MgHfZnGa [Pmmm, #47], biaxially strained by +1.5% in the (010) plane | r2SCAN meta-GGA | volume 17.7 Å³ per atom
Hg4ZnSe2Te3 [Imm2, #44] | PET-OMat-S (machine-learned potential) | volume 32.8 Å³ per atom
K2InH5 [P4/mmm, #123] | PBEsol+D3(BJ) | volume 15.9 Å³ per atom
Ba2CuIn [Fm-3m, #225] | r2SCAN meta-GGA | volume 35.2 Å³ per atom
HfZrSnS6 [Cm, #8], biaxially strained by +2% in the (001) plane | vdW-DF3-opt1 | volume 23.0 Å³ per atom
In4Al2NAs5 [Pm, #6] | HSEsol | volume 23.4 Å³ per atom
RaCaPd2O6 [P3m1, #156] | DFT (PBEsol) | volume 14.8 Å³ per atom
Na2SrSiO4 [I-42m, #121] | HSE06 hybrid DFT | volume 13.1 Å³ per atom
bismuthinite (Bi2S3) | PET-OMat-S+D3(BJ) (machine-learned potential) | volume 24.2 Å³ per atom [measured: volume = 24.91 Å³/atom (diffraction)]
HfTiCN [P2/m, #10] | PET-OMat-S (machine-learned potential) | volume 11.0 Å³ per atom
La3Zn2Ga [P4/mmm, #123] | HSEsol | volume 26.0 Å³ per atom
Ti3Zr [Pmm2] | PET-OMAD-S (machine-learned potential) | volume 18.2 Å³ per atom